First-principles data

GGA-PBEsol run on strontium sulfide (SrS3) (P-421m, #113) finished: single-crystal elastic constant C13 = 21.45 GPa, single-crystal elastic constant C33 = 80.96 GPa, single-crystal elastic constant C44 = 28.97 GPa, Poisson's ratio (Voigt–Reuss–Hill average) = 0.234, longitudinal sound speed in the polycrystalline material = 4.879 km s⁻¹, transverse sound velocity v_t of the polycrystalline aggregate = 2.877 km s⁻¹
r2SCAN+D3(BJ)+SOC run on copper niobium arsenide (Cu2NbAs2) (P-3m1, #164) finished: V/N = 15.9 Å^3/atom
HISS run on ordered Mg0.25Hg0.75Te (P-43m, #215) finished: V/N = 34.3 Å^3/atom
HSE06 hybrid DFT run on cubic GeTe (Fm-3m) finished: computed E_gap = 0.48 eV; vs experiment: GeTe (distorted rock salt, R3m): band gap = 0.6 eV